Compound & Symmetry & Case & Method & Remark & Result & measured \\
\hline
NaAlP2S6 & Fdd2 & - & DD-RSH-CAM & - & calculated widest band gap in the vicinity of the Fermi level 4.571 eV; calculated HOMO-LUMO gap 4.571 eV & - \\
Laves phase RbBi2 & - & neutral interstitial argon (Ar_i), 24-atom supercell & PBEsol & doubtful: the k-mesh, or the interpolation on it, may be too coarse & DOS near E_F (about ±0.4 eV) 0.316 states/eV per atom & - \\
HCrO2 & Cc & neutral O interstitial, 32-atom cell & HSE06 & - & calculated widest band gap in the vicinity of the Fermi level 4.048 eV; calculated HOMO-LUMO gap 4.048 eV; total spin magnetic moment of the cell 0.000 μB; largest local magnetic moment (spin contribution) 2.600 μB & HCrO2 (phase not stated): optical gap 3.0 eV (n-type inner layer of passive film on Cr, pH 8.5 buffer, photocurrent spectroscopy) \\
orthorhombic MgCuSb & Pnma & zinc substitutional on copper (Zn_Cu), 1 out of 8 & HSE06 & - & DOS near E_F (about ±0.4 eV) 0.137 states/eV per atom & - \\
Rh2PtIn & P4/mmm & Cd substituting for In, 1 in 8 & HSEsol & - & DOS near E_F (about ±0.4 eV) 0.523 states/eV per atom & - \\
D88 Zr5Si3 & - & copper substitutional on silicon (Cu_Si), 1 out of 12 & HSE06 & doubtful & substitution energy 2.5 eV & - \\
rhombohedral Ba2NiGe & R3m & - & r2SCAN & - & DOS near E_F (about ±0.2 eV) 0.777 states/eV per atom; avg. Fermi velocity v_F 2.638 10⁵ m/s & - \\
tetragonal V5IrGa2 & I4/mmm & - & r2SCAN & - & volumetric mass density 8.966 g/cm³; ⟨d_NN⟩ 2.608 Å; unit cell dimension a 4.446 Å; unit-cell parameter c 10.99 Å; average distance between V and its 14 nearest neighbours 2.783 Å & - \\
hexagonal In3P2As & P63mc & - & PET-OMat-S (machine-learned potential) & - & G_VRH 28.59 GPa; modulus of elasticity (Hill average) 72.77 GPa; C11 93.61 GPa; C12 38.11 GPa; C13 26.68 GPa; C33 110.2 GPa & - \\
triclinic Ca3Ag4Al7 & P-1 & neutral silver-site vacancy (V_Ag) (9-fold site), 28-atom cell, chemical potentials of the pure elements & r²SCAN+rVV10 & doubtful: it includes the strain energy of another functional's geometry & defect formation enthalpy ΔH_f 1.2 eV & - \\
Pb10S9Se & C2/m & neutral S vacancy (site 3 of 5), 40-atom cell, from the pure elements & BEEF-vdW & doubtful: it includes the strain energy of another functional's geometry & defect formation enthalpy ΔH_f 2.2 eV & - \\
TiHfTaSe6 & P3m1 & neutral H interstitial, 36-atom cell, from the pure elements & MACE-MPA-0 (machine-learned potential) & doubtful: it includes the strain energy of another functional's geometry & defect formation enthalpy ΔH_f 0.4 eV & - \\
tetragonal MnNi3 & I4/mmm & - & PBEsol & - & net magnetic moment μ 1.1 μB per atom & MnNi3 (Cu3Au type (L1_2), Pm-3m): saturation moment per atom 1.02 μB \\
triclinic copper antimony disulfide & P-1 & neutral antimony-site vacancy (V_Sb), 32-atom cell, chemical potentials of the pure elements & r²SCAN+D3(BJ)-ATM & - & defect formation enthalpy ΔH_f 1.5 eV & - \\
full-Heusler MnPd2Sn & - & - & PET-OMat-S (machine-learned potential) & - & volume per atom 17 Å3/atom & volume 16.25 Å³/atom (diffraction) \\
Zn4SSe2Te & R3m & (11-20) surface, 6.0 Å film & rev-vdW-DF2 & - & ionization energy 5.7 eV & - \\